First-principles data

Crystal & Space group & System & Theory & Remark & Result & lab value \\
\hline
Cd1 Na1 Rb1 Te2 & #119 & - & PBEsol & - & second-order elastic constant C13 9.99 GPa; second-order elastic constant C33 30.07 GPa; second-order elastic constant C44 4.87 GPa; Hill-averaged Poisson ratio 0.303; longitudinal wave velocity of the polycrystalline aggregate 2.511 km s⁻¹; v_t (polycrystal) 1.334 km s⁻¹ & - \\
Cl1 H1 S1 Zr1 & #160 & uniaxial strain ∥ [1-100]: +2.4% & LDA & - & V/N 16.2 Å3/atom & - \\
Au1 Cu1 Zr2 & #65 & - & PBEsol & - & K_0 133 GPa & - \\
Ge1 O8 Ti3 & #115 & - & PBEsol & - & highest Gamma-point phonon wavenumber of the calculated cell 1015 1/cm & - \\
Co4 Ga6 Ni1 Pt1 & #139 & pressure: 10 GPa & HSE06 & - & V/N 11.6 Å3/atom & - \\
RbKNaRhH6 & P3m1 & - & PBEsol+DMFT & - & calculated energy gap 3.13 eV & - \\
WZnAl2 & I-4m2 & at 10 GPa & r2SCAN & without LO-TO splitting & maximum zone-center phonon frequency (no LO-TO splitting) 400 1/cm & - \\
SrZrBi2O8 & C2/m & - & r2SCAN & - & V/N 14.5 Å3/atom & - \\
Be5 Zn1 & #216 & - & PBEsol & - & lowest zone-center optical phonon frequency (negative if imaginary) 235.0 1/cm; e-ph coupling constant 0.297; mean free path of electrons at 300 K 16.74 nm & - \\
Al5 As1 N2 P2 & #160 & - & PBEsol & - & mean density of states in a window of roughly ±0.2 eV centred on E_F 0.077 states/eV per atom & - \\
LaNbO4 & P21/c & - & r2SCAN & without LO-TO splitting & maximum zone-center phonon frequency (no LO-TO splitting) 810 1/cm & LaNbO4 (monoclinic fergusonite, C2/c): highest zone-centre phonon = 803.4 cm⁻¹ (powder, 300 K, Raman spectroscopy) \\
Al1 La3 Mg2 Y3 Zn3 & #44 & - & r2SCAN & - & V/N 26.4 Å3/atom & - \\
La1 Mo2 N6 Y1 & #38 & -1.5% isotropic strain within the (010) plane & SevenNet-0 (machine-learned potential) & - & strain energy per atom 2.743 meV atom⁻¹; mean in-plane stress σ_∥ (positive = tensile) -1.988 GPa & - \\
diindium pentatelluride (In2Te5) & #87 & - & PBE0-1/3 & - & calculated energy gap 2.73 eV & - \\
Ba2 Fe1 O6 Zr1 & #225 & - & PET-OMat-S (machine-learned potential) & - & G_Hill 31.27 GPa; polycrystalline Young's modulus (Hill) 84.76 GPa; second-order elastic constant C11 104.1 GPa; second-order elastic constant C12 94.23 GPa; second-order elastic constant C44 81.99 GPa; Hill-averaged Poisson ratio 0.355 & - \\
Cd3 Mg3 S2 Se4 & #156 & - & HSE06 & - & calculated energy gap 2.29 eV & - \\
Bi1 Cu1 Rb2 & #63 & - & r2SCAN+SOC & - & formation energy from the elements -0.28 eV/atom & - \\
C2 Ta2 W1 Zr1 & #156 & using the Ta2NbWC2 cell parameters & r2SCAN & - & average nearest-neighbor distance 2.165 angstrom; average distance from the Zr site to its 3 nearest neighbors 2.258 angstrom & - \\
Hf2 N6 Ti3 Zr1 & #12 & uniaxial strain ∥ [100]: +0.8% & PBEsol & without LO-TO splitting & maximum zone-center phonon frequency (no LO-TO splitting) 560 1/cm & - \\
Cu1 Ge1 In1 O6 Si1 & #146 & - & HSE06 & doubtful & calculated energy gap 1.16 eV & - \\
Mg3Ga2O6 & R3m & - & r2SCAN & - & static k value 11.0 & - \\
NdIr2 & Fd-3m & - & MACE-MPA-0 (machine-learned potential) & without LO-TO splitting & maximum zone-center phonon frequency (no LO-TO splitting) 201 1/cm & - \\
Al2 In2 N3 Sb1 & #6 & +3% isotropic strain within the (100) plane & HSE06 & - & mean density of states in a window of roughly ±0.2 eV centred on E_F 0.081 states/eV per atom; strain energy per atom 19.36 meV atom⁻¹; mean in-plane stress σ_∥ (positive = tensile) 6.008 GPa & - \\
Ag2 Au3 & #12 & +2.4% isotropic strain within the (001) plane & LDA & - & mean density of states in a window of roughly ±0.2 eV centred on E_F 0.259 states/eV per atom & - \\